Computed values

1. HfO2 in Pbca: PBE0@PBE calculated band gap Eg 6.57 eV; vs lab value: HfO2 (P21/c): band gap 5.9 eV
2. Nb₂SC in Imm2: PBE formation enthalpy -0.69 eV atom⁻¹
3. TiMoN₂ (titanium molybdenum nitride) in P3̄m1, neutral point defect Bᵢ, 36-atom cell: r2SCAN maximum change in position of a host atom 0.121 Å
4. TiTaSi₄ (titanium tantalum silicide) in Amm2, (010) facet, 7.1 Å film: PBE mean nearest-neighbour distance 2.477 Å, film thickness t from the outermost nuclear positions 5.922 Å, minimum nearest-neighbour distance 2.359 Å
5. Tl₃SbS₄ in I4̄3m: PBE formation enthalpy -0.28 eV atom⁻¹
6. Hf-W compound HfW in Pm3̄m, (110) facet, 11.6 Å film: PBE density of states N(E) averaged over approximately EF ± 0.2 eV 1.366 states/eV per atom
7. Sr₂GaAl₂Ge (strontium gallium aluminum germanide) in Pmm2, neutral point defect V_Ge, 24-atom cell, from the pure elements: PBEsol formation energy 2.50 eV
8. rutile TiO2 in P42/mnm, Cl substituting for O, 1 in 16: PBE (remark: doubtful) total spin moment ms of the cell 0.499 μB, highest spin magnetic moment among all atomic sites 0.164 μB